Computed values

AsGaP2Sb2 [P3m1] by PBE -> density 4.072 g/cm³, mean distance to the nearest neighbour 2.536 Å, lattice constant a 3.863 Å, lattice constant c 14.20 Å, mean distance from the Sb site to its 4 nearest neighbours 2.937 Å
Sb2SeTe2 [R-3m], in the unit cell of Ga2SeTe2 by LDA (remark: doubtful) -> density of states within about 0.2 eV of the Fermi level 0.047 states/eV per atom
SnWS5 [C2] by PBEsol -> computed smallest direct gap 0.220 eV
hafnium zirconate [Cmmm], -3% isotropic strain within the (001) plane by GW (G0W0@PBE) -> computed smallest direct gap 5.454 eV
Li2O4ScV [P2/m] by PBE -> mean distance from the Sc site to its 6 nearest neighbours 2.106 Å
La2Ag17 [R-3m] by rev-vdW-DF2 -> density of states within about 0.4 eV of the Fermi level 0.459 states/eV per atom
RbOH [Cmcm], +3% shear strain between [010] and [001] by optB86b-vdW -> electron effective mass 0.44 m_e
InGaAlAs3 [P3m1] by SevenNet-l3i5 (machine-learned potential) -> formation energy -0.34 eV/atom
HfNbO8TaZr [Cmm2] by PET-OMat-S (machine-learned potential) -> shear modulus (Hill average) 77.57 GPa, Young's modulus (Hill average) 206.5 GPa, Poisson's ratio (Hill average) 0.331, longitudinal speed of sound in a polycrystal 6.455 km/s, transverse speed of sound in a polycrystal 3.246 km/s, elastic Debye temperature 465.5 K
N8W3 [Cmmm] by PBE -> longest distance from W to its first shell of neighbours 2.254 Å
C2TeZn5 [P-62m], -2% isotropic strain within the (0001) plane by MACE-MPA-0+D3(BJ) (machine-learned potential) (remark: without LO-TO splitting) -> highest zone-center phonon 584 cm-1
barium zinc oxysulfide [Cmcm], +3.6% (100) biaxial strain, out-of-plane dimension fixed by PBE+D3(BJ) -> computed band gap 2.26 eV [experiment: unstrained BaZnOS (Cmcm): band gap 3.9 eV (powder, diffuse reflectance)]
MoS10Ta4, sheet by PBE -> lattice constant a 3.310 Å, lattice constant b 28.73 Å, mean distance to the nearest neighbour 2.458 Å, height between the outermost atoms 3.158 Å
Nb2S7Sr3 [C2/m] by PET-OMat-S (machine-learned potential) (remark: without LO-TO splitting) -> highest zone-center phonon 388 cm-1
Hf3Zr [Pmm2] by MACE-MPA-0 (machine-learned potential) -> formation energy 0.00 eV/atom
AsS3Tl3 [R3m], -1% isotropic strain within the (11-20) plane by PBEsol (remark: doubtful) -> mean electronic relative permittivity 11.68, long-wavelength refractive index (mean over directions) 3.417